| Crystal | Symmetry | Method | Result | experimental value |
|---|---|---|---|---|
| WRuCu2O6 | Pc, monoclinic | r2SCAN | magnetic moment 0.20 μB/atom | - |
| In23C40F37 | P-1 | r2SCAN+rVV10 | formation energy -1.38 eV/atom | - |
| Co3V | Pm-3m, cubic | r2SCAN | volume 10.8 Å³/atom | Co3V (P6/mmm): volume = 11.21 Å³/atom (diffraction) |
| ScYF6 | Pmn21, orthorhombic | r2SCAN | density 4.49 g/cm³; energy above competing phases 23 meV/atom; cohesive energy 6.03 eV/atom | - |